DFT (PBE) predicts that MoZrCN (P4/mmm) has a density of states within about 0.2 eV of the Fermi level of 0.465 states/eV per atom and a mean Fermi velocity of 5.925 10⁵ m/s.

SCAN gives rock-salt CdTe (Fm-3m) a density of states within about 0.2 eV of the Fermi level of 0.371 states/eV per atom and a mean Fermi velocity of 5.620 10⁵ m/s.

LAK gives Zr3Nb2C5 (I4/mmm) (external pressure of 10 GPa) a density of states within about 0.2 eV of the Fermi level of 0.254 states/eV per atom.

GFN1-xTB (tight binding) gives PbSi3C2Ge2 (Cmm2) a density of states within about 0.2 eV of the Fermi level of 0.245 states/eV per atom.

Experimentally, AgZn (Pm-3m) has a C44 of 54.8 GPa (ultrasonic pulse-echo data of Matsuo 1980). DFT (PBEsol) predicts that B2 AgZn has a density of states within about 0.2 eV of the Fermi level of 0.242 states/eV per atom, a mean Fermi velocity of 14.11 10⁵ m/s, an elastic constant C12 of 112.8 GPa and an elastic constant C44 of 66.82 GPa.

r2SCAN meta-GGA predicts that ordered Ga0.25Al0.75As (P2/m) (+2% equibiaxial strain in (100)) has a density of states within about 0.2 eV of the Fermi level of 0.233 states/eV per atom.

MS2 predicts that rock-salt TiN (Fm-3m) has a density of states within about 0.2 eV of the Fermi level of 0.401 states/eV per atom and a mean Fermi velocity of 7.470 10⁵ m/s.

DFT (PBEsol) gives TiVSi4 (Amm2) a density of states within about 0.2 eV of the Fermi level of 0.535 states/eV per atom.